| compound | space group | system | method | theoretical lowest direct band-gap energy E_dir [eV] | experiment |
|---|---|---|---|---|---|
| orthorhombic BaCu2Se2 | - | - | GGA-PBEsol | 0.573 | optical gap = 1.8 eV (roughly, at room temperature, by optical transmission and diffuse reflectance, on a polycrystal) |
| rhombohedral Be2Zn3Se5 (11-20) surface | R3m, #160 | film thickness 7.7 Å | r²SCAN | 2.906 | - |
| hexagonal CaZnPH (11-20) surface | P6_3mc, #186 | film thickness 4.0 Å | HSE | 3.010 | - |
| BaSiTe3 | P-1 | (010) surface, 7.7 Å film | HSE12 | 2.261 | - |
| hexagonal ordered Ba0.5Ca0.5As (11-20) surface | P-6m2, #187 | film thickness 14.2 Å | HISS+SOC | 0.731 | - |
| Li3LaAs2 | - | (10-10) surface slab, approximately 11 Å thick, with Cu on the outermost Li sites | HSEsol | 0.844 | - |
| tetragonal ordered In0.4Ga0.4Al0.2As | I-4m2, #119 | - | HSE12s+SOC | 1.057 | - |
| hexagonal KZnP (11-20) surface | P-6m2, #187 | film thickness 8.1 Å | r²SCAN | 1.544 | - |
| orthorhombic Pb2SnS3 | Pmmn, #59 | - | BLYP | 0.885 | - |
| rhombohedral ZnGaAsS (11-20) surface | R3m, #160 | film thickness 13.7 Å | HSE | 2.252 | - |
| trigonal BaIrGaO6 (11-20) surface | P312, #149 | film thickness 10.4 Å | HSE | 1.012 | - |
| SrTaF7 | P21/m | (010) surface, 3.6 Å film | GGA-PBEsol | 6.032 | - |
| trigonal Na2SrO2 (11-20) surface | P-3m1, #164 | film thickness 7.5 Å | HISS+SOC | 3.626 | - |
| K2Pd3Te4 | Fmmm | (001) surface, 6.7 Å film | GW (G0W0 from r²SCAN) | 2.199 | - |
| orthorhombic CsPdCl3 | Ibam, #72 | - | HSE12+SOC | 3.730 | - |
| hexagonal SrCuAs (11-20) surface | P6_3/mmc, #194 | film thickness 8.4 Å | r²SCAN+SOC | 0.778 | - |
| trigonal Na2ThF6 (11-20) surface | P-31m, #162 | film thickness 8.4 Å | HSE12+SOC | 7.865 | - |
| tetragonal Sr3BeN2O | P4/mmm, #123 | - | HSE | 2.118 | - |
| orthorhombic ScAgSnS3 (010) surface | Cmcm, #63 | film thickness 13.7 Å | HISS | 2.393 | - |
| rhombohedral Ga4AlN2As3 (11-20) surface | R3m, #160 | film thickness 5.5 Å | HSE | 1.304 | - |
| monoclinic InClBr2 | C2, #5 | 2D sheet, number of layers: 2 | HSEsol | 4.287 | - |
| Fr2NbSeBr5 | I4mm | (100) surface, 15.1 Å film | HSE12 | 2.792 | - |
| tetragonal Rb2NiH4 (100) surface | I4/mmm, #139 | film thickness 14.6 Å | HSE | 2.843 | - |
| hexagonal tungsten dinitride (WN2) | P6_422, #181 | (10-11) face, film thickness 15.8 Å | r²SCAN | 0.423 | - |
| tetragonal CdSn4Te5 (110) surface | I4, #79 | film thickness 13.9 Å | HSE | 0.952 | - |
| rhombohedral ZnGa4As4S (11-20) surface | R3m, #160 | film thickness 7.9 Å | HISS+SOC | 2.363 | - |
| monoclinic HfSnS4 | C2/c, #15 | - | rVV10 | 0.582 | - |
| K2NaGaAs2 | - | (010) surface slab, approximately 7 Å thick, with Rb on the outermost K sites | r²SCAN | 0.835 | - |
| trigonal Li2SrSe2 (11-20) surface | P-3m1, #164 | film thickness 10.7 Å | HSE | 3.539 | - |
| Ag2PbBr4 | C2/m | (110) surface, 12.7 Å film | WC | 2.372 | - |
| monoclinic ordered Ga1.5Al0.5NAs (010) surface | Cm, #8 | film thickness 3.5 Å | r²SCAN+SOC | 2.536 | - |
| tetragonal Ga2GeS (110) surface | I-42d, #122 | film thickness 11.9 Å | HSE | 1.629 | - |